Simulation summary

r²SCAN+D3(BJ)-ATM predicts that a magnesium substitutional on antimony (5-fold site) in a sheet of InSb₂S₄F (1 of 8 replaced) has a net magnetic moment of the simulation cell (spin only) of 1 Bohr magnetons and a largest local spin magnetic moment μ_spin of 0.182 Bohr magnetons.

r²SCAN+SOC predicts that a gallium substitutional on silicon in Y₂RuFeSi₂ (P-4m2) (1 of 8 replaced) (remark: doubtful: it includes the strain energy of another functional's geometry) has a substitution energy of 0.92 eV.

r2SCAN meta-GGA predicts that a neutral Cu vacancy in Ti3Cu2O (P4132) (24-atom cell, from the pure elements) has a defect formation enthalpy ΔHf of 2.22 eV.

r2SCAN meta-GGA gives a cadmium substitutional on gallium in ScCu₉Ga₂ (C2/m) (1 of 6 replaced) a lattice constant a of 8.420 angstrom, a b of 4.863 angstrom, a lattice parameter c of 8.348 angstrom, an average distance from the impurity site to the 16 nearest atoms of 2.923 angstrom and a relative change in mean atomic volume of 0.868 %.

GLLB-SC predicts that PbSn₃S₄ (Pm) has a directional harmonic mean hole mass ⟨1/mh*⟩⁻¹ of 0.213 m_0.

PBEsol+DMFT predicts that the (111) surface of Co3Ni (Pm-3m) (8.0 Å film) has a long-time d-shell moment in the paramagnet (maximum over sites) of 1.092 Bohr magnetons, an instantaneous d-shell moment (maximum over sites) of 1.705 Bohr magnetons and a quasiparticle mass enhancement of 2.716.

HSE06 hybrid DFT gives a (100)-cut slab of ScAgGa (film thickness ca. 9 Å, Miller–Bravais indices {11-20} in the hexagonal parent, Pd substitution at the outermost Ag positions) a density of states within about 0.2 eV of the Fermi energy of 0.537 states/eV per atom.

r²SCAN+rVV10 gives a sodium substitutional on niobium (8-fold site) in gamma-Nb₅Si₃ (1 of 20 replaced) a substitution energy of 3.10 eV.

HSE06 hybrid DFT predicts that an indium substitutional on tellurium in KTeOF₃ (P2₁) (12.5% In substitution) has a calculated E_LUMO − E_HOMO of 3.476 eV, a net magnetic moment of the simulation cell (spin only) of 1 Bohr magnetons and a largest local spin magnetic moment μ_spin of 0.882 Bohr magnetons.

WC predicts that Ti₃Ni₅(110) (P4/mmm) (thickness t = 10.8 Å) (remark: doubtful: it includes the strain energy of another functional's geometry) has a surface energy σ of 2.27 J/m².

HSE06 hybrid DFT gives a bromine substitutional on tellurium (site 1 of 2) in Pb₅SSe₂Te₂ (Fmm2) (1 of 6 replaced) a calculated widest DOS gap near the Fermi level EF of 0.844 eV and a calculated E_LUMO − E_HOMO of 0.000 eV.

r2SCAN meta-GGA predicts that Zr₂PbC MAX phase has a calculated bandgap of 0.00 eV.

HSE06 hybrid DFT predicts that ThPt₂Si₂ (Fmmm) has a density of states within about 0.4 eV of the Fermi energy of 0.369 states/eV per atom.

DFT (PBEsol) gives TiHfCN (Pmm2) a density of states within about 0.4 eV of the Fermi energy of 0.279 states/eV per atom.

MS-PBEl gives TiIrGe (P-62m) a calculated bandgap of 0.00 eV. When TiIrGe (Pnma) is measured, the band gap is 0 eV (a metal, no gap).

vdW-DF2 gives the (11-20) surface of MgSc2Pd4Sn (R-3m) (11.4 Å film) a density of states within about 0.2 eV of the Fermi energy of 0.562 states/eV per atom.

r2SCAN meta-GGA gives ZrFeCo2 (C2/m) a density of states within about 0.4 eV of the Fermi energy of 0.863 states/eV per atom, an electron spin polarization in an energy window around EF of -38.86 % and a largest local spin magnetic moment μ_spin of 2.785 Bohr magnetons.

DFT (PBEsol) predicts that Sc₂Hf₃N₄ (P-3m1) has a V/N of 12.5 A^3/atom.

DFT-LDA gives MgZn₃C₄N₈ (R-3m) a directional harmonic mean hole mass ⟨1/mh*⟩⁻¹ of 0.720 m_0 and an energy relative to the composition-weighted average of MgCN₂ and ZnCN₂ in their R-3m forms of 1.106 meV per atom.

EAM (force field) predicts that TiNiCuAl(110) (F-43m) (thickness t = 6.2 Å) has a surface energy σ of 1.40 J/m².

r2SCAN meta-GGA gives a zinc substitutional on nickel (5-fold site) in Sr₂MnNi₃Ge₄ (C222) (1 of 9 replaced) a lattice constant a of 5.971 angstrom, a b of 5.982 angstrom, a lattice parameter c of 10.18 angstrom, an average distance from the impurity site to the 5 nearest atoms of 2.608 angstrom and a relative change in mean atomic volume of 1.525 %.

vdW-DF gives the (100) surface of VTaC2 (C2/m) (6.5 Å film) an electron work function of 3.62 eV.

DFT (PBEsol) gives Y₃Se₂(11-20) (R-3m) (thickness t = 3.9 Å) a density of states within about 0.2 eV of the Fermi energy of 1.413 states/eV per atom.

HSE06 hybrid DFT predicts that a neutral aluminum vacancy (site 1 of 2) in Sc₄AgAl₃ (Pmmm) (supercell of 32 atoms) has a density of states within about 0.4 eV of the Fermi energy of 0.511 states/eV per atom.